DFT results

BaZn2Si (R3m, rhombohedral)
functional: MACE-MPA-0 (machine-learned potential)
volume: 24 Å³ per atom

Ag5In3 (C2/m, monoclinic)
functional: r2SCAN
remark: doubtful: the cells may differ in a second way, such as a distortion that only some of them made, so their differences needn't come from the stated change
volume: 19 Å³ per atom

Li2ZrF6 (P-31m, trigonal)
functional: PET-OMAD-S (machine-learned potential)
volume: 11 Å³ per atom
experiment: volume 11.09 Å³/atom (diffraction)

Pd3ZnO6 (Cmmm, orthorhombic), -0.5% [010] uniaxial strain
functional: r2SCAN
volume: 11 Å³ per atom

ordered PtTaS0.5Se3.5 (P3m1, trigonal)
functional: r2SCAN+D3(BJ)
volume: 22 Å³ per atom

MgIn2HfO6 (R-3, rhombohedral), -1.5% [1-100] uniaxial strain
functional: HSE06
volume: 12 Å³ per atom

Ag3Au5Al6 (Amm2, orthorhombic)
functional: PBEsol
volume: 16 Å³ per atom

Mn3Cu (Pmmn, orthorhombic), -1.5% [001] uniaxial strain
functional: PBEsol
remark: doubtful
volume: 11 Å³ per atom

MoTe2 (P21/m)
functional: r2SCAN+D3(BJ)
volume: 26 Å³ per atom
experiment: MoTe2 (P63/mmc): volume 24.96 Å³/atom (diffraction)

ordered Cs0.5K0.5Te0.5Se0.5 (P3m1, trigonal), +2.4% [11-20] uniaxial strain
functional: PBEsol
volume: 42 Å³ per atom

ordered PtSn0.5Ge0.5Se (P21, monoclinic), (001) biaxial strain, ε = -1.5%
functional: r2SCAN
volume: 19 Å³ per atom

Ta2IrGe2 (P4/mbm, tetragonal)
functional: MACE-MPA-0 (machine-learned potential)
volume: 16 Å³ per atom